Calculated properties

r2SCAN predicts that SiTi3 in Pmmn has a ρ of 4.616 g/cm3, an average nearest-neighbor distance ⟨dNN⟩ of 2.680 Å, a lattice parameter along the a axis of 4.476 Å, a unit cell dimension b of 5.396 Å, a c-axis length of 5.115 Å and a mean distance between the silicon site and the 12 closest atoms of 2.786 Å.
PBEsol predicts that CaMgYWO6 in Cm has a density of states N(E) averaged over approximately EF ± 0.2 eV of 0.489 states/eV per atom.
HSE06 predicts that NiSiY2 in Amm2 has a bulk modulus B of 79 GPa.
PET-OMAD-S (machine-learned potential) predicts that Ba2ClN in R-3m has an isotropic shear modulus μ (Hill approximation) of 18.02 GPa, a VRH Young's modulus of 46.94 GPa, an elastic tensor component C11 of 65.52 GPa, an elastic tensor component C12 of 23.12 GPa, an elastic tensor component C13 of 28.32 GPa and an elastic tensor component C33 of 66.42 GPa.
r2SCAN gives BaCaEu4 in P4/mmm an elastic tensor component C13 of 11.49 GPa, an elastic tensor component C33 of 20.88 GPa, an elastic tensor component C44 of 11.84 GPa, a highest spin moment of any atom of 7.606 Bohr magnetons, a polycrystalline Poisson's ratio ν (Hill average) of 0.259 and a longitudinal sound speed in the polycrystalline material of 2.226 km s⁻¹.
HSE06 predicts that Al3As2In2Sb3 in R3m (on the lattice of In2Ga3As2Sb3) has a theoretical direct gap Eg,dir of 0.265 eV.
LDA predicts that NaZr2BiTe2 in R-3m has a theoretical band gap of 0.00 eV.
DD-RSH-CAM gives M'-LuTaO4 in P2/c (+2.4% biaxial strain in the (100) plane, other dimensions held) a theoretical band gap of 7.13 eV.
HSE06 predicts that sodium hydride in P6_3/mmc has a theoretical direct gap Eg,dir of 3.730 eV.
r2SCAN+D3(BJ) predicts that zincblende beryllium oxide has a theoretical band gap of 7.79 eV. In the lab, BeO (wurtzite, P63mc) shows a band gap of 10.6 eV.
MACE-MPA-0 (machine-learned potential) gives CdO6Sn2Sr in R3 an isotropic shear modulus μ (Hill approximation) of 44.71 GPa, a VRH Young's modulus of 118.8 GPa, a maximum zone-centre vibrational frequency of the computational cell of 584.3 cm-1, an energy of mixing ΔE_mix (reference states: CdSnO3 and SrSnO3, both in space group R-3) of -6.411 meV atom⁻¹, a polycrystalline Poisson's ratio ν (Hill average) of 0.328 and a longitudinal sound speed in the polycrystalline material of 5.324 km s⁻¹.
N12 gives RbAgO2 in Pmmm (on the lattice of KAgO2) a theoretical band gap of 0.85 eV.
r2SCAN+SOC gives In3Se2 in C2/m a cell volume per atom of 27.0 A^3/atom.
HISS gives β-zirconium monosilicide (-1.2% uniaxial strain along [010]) a cell volume per atom of 17.2 A^3/atom. As measured, unstrained ZrSi (Cmcm) has a volume of 17.49 Å³/atom (diffraction).
PBEsol gives BaPdP in P-6m2 (remark: without LO-TO splitting) a highest optical phonon frequency at Γ of 293 cm-1.
r2SCANh predicts that FeKLa2O6 in R-3 has a net spin moment of 0.30 μB per atom.
HISS gives CGe3 in R-3m (+1.6% biaxial strain in the (0001) plane) a theoretical band gap of 0.00 eV.
r2SCAN+D3(BJ) gives Al2KNbO6 in R3 an orientationally averaged electronic relative permittivity εr,∞ of 3.937, a long-wavelength refractive index n∞ averaged over polarisation directions of 1.984 and an extraordinary minus ordinary refractive index of -0.092.
PBEsol gives LiGaSSe in I212121 (-3% biaxial strain in the (010) plane) an energy relative to the unstrained structure of 7.849 meV atom⁻¹ and a ⟨σ∥⟩ (tension positive) of -2.045 GPa.
PBEsol gives NaSrGaF6 in P312 a heat of formation of -3.14 eV atom⁻¹.
r2SCAN gives HgPb2Br4 in C2/m a heat of formation of -0.97 eV atom⁻¹.
HSE06 gives As2NbNiSr in I-4m2 (remark: without LO-TO splitting) a highest optical phonon frequency at Γ of 283 cm-1.
SevenNet-0 (machine-learned potential) gives Te6TiZr2 in R-3 (remark: doubtful: it includes the strain energy of another functional's geometry) a heat of formation of -0.84 eV atom⁻¹.
MACE-MPA-0 (machine-learned potential) gives NbNiTi2 in Cmmm a maximum zone-centre vibrational frequency of the computational cell of 233.0 cm-1.